Experimentally, unstrained Fe0.5Ni0.5 (alloy, Fm-3m) has a saturation moment per atom of 1.65 μB (magnetisation).
Task: estimate the DFT (PBEsol) result for tetrataenite (FeNi) (+0.75% strain applied along the [001] axis).
Answer: total magnetic moment per atom 1.64 Bohr magnetons per atom

Task: estimate the DFT (PBE) result for TaGe2 (Pnma) (on the lattice of MoGe2).
Answer: electronic density of states near the Fermi level (within about 0.4 eV) 0.454 states/eV per atom

Task: estimate the DFT (PBE) result for Ga2Al2NAs3 (Cm).
Answer: computed band gap 0.00 eV

Task: estimate the DFT (PBE) result for BaPbTi2O6 (Pmm2) (+2% uniaxial strain along [001]).
Answer: computed band gap 2.08 eV

Task: estimate the DFT (PBEsol) result for orthorhombic MoO9Te2 (Cmmm) (remark: doubtful).
Answer: directionally averaged hole effective mass (harmonic mean) 1.542 m0

Task: estimate the DFT (PBEsol) result for hexagonal BeF4NaRb (P63) (in the KNaBeF4 lattice).
Answer: computed minimum direct energy gap 6.509 eV

Task: estimate the hybrid DFT (HSE06) result for hexagonal FH4P (P63mc).
Answer: computed band gap 6.95 eV

Q: What does PBE+U give for RbKFeO2 (P212121)?
A: The cell volume per atom is 24.6 Å³ per atom.